Computed values

According to hybrid DFT (HSE06), Ru2PtNi (Cmmm, No. 65) ((100) plane strained biaxially by +0.8%) has a volume per atom of 13.3 A^3/atom. At the rVV10 level, ordered Zr0.25Ti0.75S2 (R-3m, No. 166) shows a second-order elastic constant C44 of 2.34 GPa and a Voigt-Reuss-Hill Poisson ratio ν_VRH of 0.315. At the r²SCAN+SOC level, AuPd3In2 (Amm2, No. 38) (constrained to the AuAg3In2 lattice) shows a calculated VBM–CBM gap of 0.00 eV. According to PET-OMat-S (machine-learned potential), BaSrCa2Ni4Si4 (I4mm) has an isotropic aggregate VS of 2.556 km/s and a θD^el of 299.1 K. At the DFT (r2SCAN) level, Rh2CuAl2 (P3m1, No. 156) shows a calculated VBM–CBM gap of 0.00 eV. According to DFT (r2SCAN), SnPbSi2O8 (Cmmm, No. 65) has a wavenumber of the lowest-lying optical phonon at the Brillouin zone centre (negative if imaginary) of 89.44 cm-1. At the r²SCAN+rVV10 level, ordered Ba2Sn0.5Si0.5Te4 (Pm, No. 6) shows an electron band mass of 0.55 m_0. According to DFT (PBEsol), ordered Mg0.25Cd0.25Zn0.5S (Amm2, No. 38) has an εs of 8.2. At the HSE06+D3(BJ) level, AgGaP2Se6 (C2, No. 5) shows a volume per atom of 22.5 A^3/atom. When AgGaP2Se6 (P-31c) is measured, the volume is 23.44 Å³/atom (diffraction). At the hybrid DFT (HSE06) level, ScZrP2 (P4/mmm, No. 123) (remark: without LO-TO splitting) shows a highest Γ-point phonon frequency of 354 cm-1. According to DFT (PBEsol), Cu3Zn5 (Cmmm, No. 65) has a density of states within about 0.2 eV of the Fermi energy of 0.240 states/eV per atom. According to GFN1-xTB (tight binding), TiRh7 (Fm-3m) (+3% biaxial strain in the (001) plane, other dimensions held) has an E_strain of 30.75 meV/atom and a direction-averaged in-plane stress σip (positive for tension) of 10.30 GPa. According to DFT (PBEsol), Mn2SnO4 (Cmmm, No. 65) has a magnetic moment of 0.00 μB per atom. As measured, Mn2SnO4 (spinel, Fd-3m) has a saturation moment per atom of 0.05 μB. According to DFT (r2SCAN), TiV3Ru4 (Im-3m, No. 229) has a volume per atom of 13.7 A^3/atom. At the DFT (PBEsol) level, NbCoGa2 (P4/mmm) shows a second-order elastic constant C12 of 127.6 GPa, a second-order elastic constant C13 of 145.8 GPa, a second-order elastic constant C33 of 231.9 GPa, a second-order elastic constant C44 of 117.3 GPa, a largest local magnetic moment (spin contribution) of 0.384 μB and a Voigt-Reuss-Hill Poisson ratio ν_VRH of 0.311. At the hybrid DFT (HSE06) level, ordered Ga0.5Al0.5As0.5Sb0.5 (P3m1, No. 156) shows a calculated lowest direct bandgap of 0.907 eV.